Calculated properties

Crystal & Symmetry & Functional & Average volume per atom [Å^3/atom] & lab value \\
\hline
LiGaGeSiN4 & Pc & r2SCANh & 10.4 & - \\
orthorhombic CoB & Pnma, No. 62 & r2SCAN & 7.5 & volume 7.86 Å³/atom (diffraction) \\